Computed values

wurtzite BP, (11-20)-plane biaxial strain: +2.25%
functional: hybrid DFT (HSE06)
volume: 12.1 Å³ per atom
measured: unstrained BP (F-43m): volume = 11.77 Å³/atom (diffraction)

BaCuSn [P-6m2]
functional: SevenNet-0 (machine-learned potential)
volume: 30.9 Å³ per atom

BiAlScLiO6 [R3, #146]
functional: WC
volume: 11.1 Å³ per atom

Al2In2P3As [P-4m2, #115]
functional: hybrid DFT (HSE06)
volume: 23.6 Å³ per atom

AlCo2Mn [Fm-3m, #225], (001)-plane biaxial strain: -0.8%
functional: DFT (PBEsol)
volume: 11.1 Å³ per atom

TiBaF6 [R-3m, #166]
functional: PET-MAD-S 1.6 (machine-learned potential)
volume: 14.3 Å³ per atom

Sn2PbZnP3Sb [P1, #1], (100)-plane biaxial strain: +1%
functional: DFT (r2SCAN)
volume: 27.6 Å³ per atom

Sn2Pb3CdS6 [Pm, #6]
functional: PET-MAD-S 1.6 (machine-learned potential)
volume: 25.5 Å³ per atom

Mo2Ta3 [R-3m, #166]
functional: optB88-vdW
volume: 17.1 Å³ per atom

Mg2SeTe [I-42d, #122], at 1.5 gigapascals
functional: revTPSS
volume: 29.0 Å³ per atom

In4AsSb3 [R3m]
functional: PET-OMAD-S (machine-learned potential)
volume: 33.0 Å³ per atom

α-hexacelsian (Al2BaSi2O8)
functional: rigid-ion Morse (force field)
volume: 14.3 Å³ per atom
measured: Al2BaSi2O8 (P21/c): volume = 14.31 Å³/atom (diffraction)

Cs2PbSb2 [Ibam]
functional: HISS
volume: 49.0 Å³ per atom

AlGa4P4As [I-4m2, #119]
functional: r²SCAN+SOC
volume: 20.8 Å³ per atom

AlGa2InP4 [P-42m, #111], (001)-plane biaxial strain: -0.5%
functional: PET-OMAD-S+D3(BJ) (machine-learned potential)
volume: 20.8 Å³ per atom

Al2GaPAs2 [P3m1, #156], at 2 gigapascals
functional: PET-OMAD-S (machine-learned potential)
volume: 21.4 Å³ per atom

NbO [Pm-3m, #221]
functional: DFT-LDA
volume: 12.3 Å³ per atom
measured: volume = 12.44 Å³/atom (diffraction)

TlCs4I5 [I4, #79]
functional: DFT (PBEsol)
volume: 52.8 Å³ per atom

AlN [R3m, #160], at 5 gigapascals
functional: PET-MAD-S 1.6 (machine-learned potential)
volume: 10.2 Å³ per atom
measured: AlN (P63mc) at ambient pressure: volume = 10.43 Å³/atom (diffraction)

Hg3As2BrCl [P1, #1]
functional: HSE06+D3
volume: 30.4 Å³ per atom

PbSnSi [P3m1, #156]
functional: SevenNet-l3i5 (machine-learned potential)
remark: doubtful: it relaxed to a cell whose proportions differ from the given one's by over 8%
volume: 33.3 Å³ per atom

Sc2CuAgSe4 [I-42m, #121]
functional: hybrid DFT (HSE06)
volume: 26.1 Å³ per atom

Al3OsMn2 [P4/mmm, #123]
functional: MACE-MPA-0 (machine-learned potential)
volume: 13.5 Å³ per atom

Pb4Zr3O10 [I4/mmm]
functional: hybrid DFT (HSE06)
volume: 14.8 Å³ per atom